First-principles data

8H-SiC (P63mc), -1.5% uniaxial strain along [11-20]
functional: Tersoff (force field)
average volume per atom: 10.3 Å³/atom
measured: unstrained SiC (8-layer polytype, P63mc): volume 10.34 Å³/atom (diffraction)

PtCo3Ge2Si2 (Amm2, no. 38)
functional: PBEsol
magnetic moment: 0.18 μB/atom

tungsten(IV) telluride, atomically thin sheet
functional: WC
ionization energy: 4.83 eV

GeSi2O6 (C2, no. 5), under biaxial strain of +1% in the (001) plane, other dimensions fixed
functional: r2SCAN
avg. NN distance rNN: 1.631 angstrom
d_min(Si–first shell): 1.615 angstrom
distance from silicon to the furthest atom in its first coordination sphere: 1.624 angstrom

MnCr2O4 (I41md), -1.5% biaxial strain in the (100) plane
functional: PET-OMat-S (machine-learned potential)
average volume per atom: 11.2 Å³/atom
measured: unstrained MnCr2O4 (Fd-3m): volume 10.72 Å³/atom (diffraction)

CaBaTi2O6 (P4mm)
functional: r2SCAN
remark: doubtful
electron band mass: 0.65 m₀

Tl2SnSe3 (P-1, no. 2), in the unit cell of K2SnSe3
functional: PBEsol
electron band mass: 0.43 m₀

CuZn3O4 (Cm)
functional: PBE
enthalpy of formation: -1.15 eV atom⁻¹

cubic potassium tin triiodide, under an applied pressure of 2 GPa
functional: PET-MAD-S 1.6 (machine-learned potential)
average volume per atom: 42.8 Å³/atom

TaSi7C4Ge4 (P3m1, no. 156)
functional: SevenNet-l3i5 (machine-learned potential)
remark: without LO-TO splitting
highest optical phonon frequency at Γ: 836 1/cm

Ba2PbHfO6 (P4/mmm)
functional: PBE
ρ: 8.075 g/cm3
avg. NN distance rNN: 2.286 angstrom
length of lattice vector a: 6.032 angstrom
lattice constant c: 4.275 angstrom
average Hf-site bond length (5 nearest neighbors): 2.095 angstrom

stannous selenide (Cmcm, no. 63), in the unit cell of PbSe
functional: rev-vdW-DF2
calculated direct band gap: 0.496 eV
measured: unstrained SnSe (orthorhombic, Pnma): smallest direct gap 1.2 eV (300 K)